With DFT-LDA, we obtain for B3AlNP3 (Amm2) a V/N of 11.6 Å³ per atom. With hybrid DFT (HSE06), we obtain for V3NiO8 (Cm) a V/N of 11.3 Å³ per atom. With DFT (r2SCAN), we obtain for Mg2Cd5STe6 (Cm) (uniaxial strain ∥ [010]: -2%) a V/N of 32.9 Å³ per atom. With DFT (PBEsol), we obtain for AgAuIn2Te8 (P-1) a V/N of 27.8 Å³ per atom. Calculations on SiSn (P63mc) (+3% biaxial strain in the (0001) plane) with WC yield a V/N of 28.7 Å³ per atom. Calculations on TiNbZn4 (F-43m) (biaxially strained by -3% in the (001) plane) with DFT (r2SCAN) yield a V/N of 14.2 Å³ per atom. With DFT (PBEsol), we obtain for SiO2 (Pnma) a V/N of 8.5 Å³ per atom. Measurements on SiO2 (P3121) find a volume of 12.62 Å³/atom (diffraction). Calculations on AgBiSe2 (R3m) with WC yield a V/N of 29.7 Å³ per atom. When AgBiSe2 (R-3m) is measured, the volume is 24.77 Å³/atom (diffraction). Calculations on C3H9ClGe (P21/m) (under 4 GPa pressure) with r2SCAN+D3(BJ) yield a V/N of 8.7 Å³ per atom. With DFT (PBEsol), we obtain for WO3 (Pbcn) a V/N of 13.7 Å³ per atom. When WO3 (P21/c) is measured, the volume is 13.22 Å³/atom (diffraction). With HISS, we obtain for ZrSc2Ti3Sn3 (Amm2) (remark: doubtful: it relaxed to a cell whose proportions differ from the given one's by over 8%) a V/N of 21.1 Å³ per atom. With DFT (r2SCAN), we obtain for Ir3Pd5 (P4/mmm) a V/N of 14.7 Å³ per atom. Calculations on LiCu2InTiSe4 (P-42m) with DFT (PBEsol) yield a V/N of 24.7 Å³ per atom. Calculations on VCr7 (I4/mmm) (at 6 GPa) with HISS yield a V/N of 11.0 Å³ per atom. With PET-OMat-S (machine-learned potential), we obtain for CaHg3STe3 (Amm2) a V/N of 36.4 Å³ per atom. Calculations on Hf3PdCoPtAl3 (P-6) with BEEF-vdW yield a V/N of 17.0 Å³ per atom. Calculations on Sc2AgZn (Pmma) (biaxially strained by +1% in the (001) plane) with DFT (PBEsol) yield a V/N of 18.9 Å³ per atom. Calculations on Mg4SeSTe2 (Ama2) with PET-MAD-S 1.6 (machine-learned potential) yield a V/N of 28.8 Å³ per atom. With r2SCAN+rVV10, we obtain for K2TiN2 (P-3m1) a V/N of 18.1 Å³ per atom. With vdW-DF3-opt1, we obtain for SrPdO3 (P63/mmc) a V/N of 13.4 Å³ per atom. With DFT (PBEsol), we obtain for Ti3Ru4Ni2Al3 (P-3m1) (P-3m1 order with 67% unlike pairs) a V/N of 13.2 Å³ per atom. Calculations on InAl7As7P (Cm) with DFT (r2SCAN) yield a V/N of 23.2 Å³ per atom. With DFT (PBEsol), we obtain for Co3AgSn3 (Cm) a V/N of 16.5 Å³ per atom. With optPBE-vdW, we obtain for SrPbCl6 (R-3) a V/N of 30.2 Å³ per atom. With rev-vdW-DF2, we obtain for Ti2SnPtS8 (P2/m) (biaxially strained by +0.5% in the (001) plane) a V/N of 20.0 Å³ per atom. Calculations on In7PAs4Sb2 (R3m) (+4.5% biaxial strain in the (10-10) plane) with DFT (r2SCAN) yield a V/N of 31.7 Å³ per atom. With DFT (PBEsol), we obtain for Mn3Ir13 (Amm2) (remark: not the ground state) a V/N of 13.6 Å³ per atom. With MS1, we obtain for MgZr3P (Pm-3m) a V/N of 23.6 Å³ per atom. With HSE06+D3, we obtain for ScI3 (Cmcm) a V/N of 40.3 Å³ per atom. Calculations on LuNi2TaO6 (R3) with DFT (PBEsol) yield a V/N of 11.0 Å³ per atom. Calculations on Li2InNiF8 (Cmmm) (under 3 GPa pressure) with hybrid DFT (HSE06) yield a V/N of 10.8 Å³ per atom. Calculations on CoAgAl2 (Fm-3m) with DFT (r2SCAN) yield a V/N of 13.6 Å³ per atom.